Computed values

compound  symmetry  system  method  result  experimental value
cerium lutetium potassium fluoride (CeLuK2F8)  P4/mmm  -  PBEsol  energy of formation -3.6 eV/atom  -
brannerite-type V2ZnO6  -  -3% biaxial strain in the (010) plane  MS1  calculated smallest direct gap 2.396 eV  unstrained V2ZnO6 (C2/m): smallest direct gap = 2.6 eV (powder, diffuse reflectance)
titanium platinum silicide (TiPtSi)  P-62m  -  BLYP  volume 16 Å³/atom  -
lead tin zinc telluride (PbSn2ZnTe4)  P4mm  -  PBEsol  energy of formation -0.2 eV/atom  -